Simulation summary

tetragonal Ru2Si3 (P-4c2) by r²SCAN => average volume per atom 13.7 A^3/atom [experimental value: volume 13.47 Å³/atom (diffraction)]
HfPdSi (Pnma, No. 62) by r²SCAN => average volume per atom 16.0 A^3/atom [experimental value: volume 16.05 Å³/atom (diffraction)]
Mg2CoGe (P63/mmc, No. 194) by r²SCAN => average volume per atom 16.2 A^3/atom
Sr4BiSe2I (P2/m) by r2SCAN+rVV10 => average volume per atom 34.5 A^3/atom
Lu4MnS7 (Cm) by r²SCAN => average volume per atom 20.8 A^3/atom
Cs2BaUSe4 (P2/m, No. 10) by r2SCAN+rVV10 => average volume per atom 36.5 A^3/atom
V2MnFeIr2Al2 (P-4m2, No. 115) by r²SCAN => average volume per atom 12.8 A^3/atom
SeO2 (P212121, No. 19) by r2SCAN+rVV10 => average volume per atom 14.3 A^3/atom [experimental value: SeO2 (P42/mbc): volume 14.58 Å³/atom (139 K, diffraction)]
LaRhAl (Pnma, No. 62) by r²SCAN => average volume per atom 20.9 A^3/atom
Cu5SnGe (P4/mmm, No. 123) by r²SCAN => average volume per atom 14.3 A^3/atom
SrMg2Pt (Cmcm) by r²SCAN => average volume per atom 24.9 A^3/atom
Cs2HfW3O12 (C2, No. 5) by r²SCAN => average volume per atom 15.9 A^3/atom